Mn3In2F8 (C2/m) by r²SCAN+U+rVV10 → elongation of the Wulff shape 1.1, Wulff shape flatness 3.84, Wulff area fraction of the main facet family 63 %, average surface energy of the equilibrium crystal shape 0.20 J m-2, ECS sphericity 0.69
MnIr2 (Cmcm) by DFT (r2SCAN) → heat of formation -0.22 eV atom⁻¹
LaMgCu2 (P63/mmc) by DFT (r2SCAN) → net spin moment 0.00 μB per atom
ZrNi5B2 (Immm) by DFT (r2SCAN) → net spin moment 0.00 μB per atom
(301) Zr2N surface (P42/mnm) by r²SCAN+rVV10 → vacuum work function 3.19 eV
K2NaGaAs2 (Ibam) by r²SCAN+rVV10 → average volume per atom 26.8 Å³ per atom; vs measured: volume 27.31 Å³/atom (diffraction)
CuCd2GaTe4 (I-4) by DFT (r2SCAN) → heat of formation -0.44 eV atom⁻¹
(110) Sr3AsN surface (Pm-3m) by DFT (r2SCAN) → surface energy per unit area 0.62 J m-2
Ba2Bi2O5 (P21/c) by r²SCAN+rVV10 → D_calc 7.79 g/cm^3, energy relative to competing phases -37 meV/atom, cohesive energy of the solid 4.80 eV atom⁻¹
(001) Sc2S surface (P4/nmm) by DFT-PBEsol → surface energy per unit area 0.69 J m-2
Bi4SeS5 (R-3m), V(Bi)×, bismuth chemical potential at its upper limit by r²SCAN+rVV10 → ΔE_f 2.95 eV
In4As3P (Pmm2), H(i) by r²SCAN+rVV10, against HSE06's band edges → E_f(H_i⁺, E_F = E_VBM) 1.06 eV
La4CoCu3 (Pm), (210) surface by r²SCAN+rVV10 → surface energy per unit area 1.04 J m-2
(10-11) palmierite-type Ba3V2O8 surface by DFT (r2SCAN) → surface energy per unit area 0.66 J m-2
Mg2In2Se5 (P-3m1) by DFT (r2SCAN) → ion-clamped dielectric constant (r²SCAN) 6.30
Hf36CuSn18P17 (P-3m1) by DFT (r2SCAN) → incompressibility 120 GPa
Hf2TiN2 (C2/m) by DFT (r2SCAN) → D_calc 11.06 g/cm^3, energy relative to competing phases 26 meV/atom, cohesive energy of the solid 7.05 eV atom⁻¹, Fermi-level density of states 0.36 per eV per atom
Ta3Fe8Ga (P3m1), V(Fe)×, iron chemical potential at its upper limit by DFT (r2SCAN) → ΔE_f 1.42 eV
(110) V2ReOs surface (Fm-3m) by DFT (r2SCAN) → vacuum work function 4.89 eV
V2Re (P-3m1) by DFT (r2SCAN) → net spin moment 0.00 μB per atom
NiPt7N16 (R-3) by hybrid DFT (HSE06) → calculated bandgap energy 1.07 eV
Sr2BiVO6 (Cmc21) by DFT (r2SCAN) → heat of formation -2.68 eV atom⁻¹
MgZn2S3 (Fdd2) by r²SCAN+rVV10 → G 29 GPa, E 76 GPa
orthorhombic SrHfO3 (Pnma) by r²SCAN+rVV10 → incompressibility 171 GPa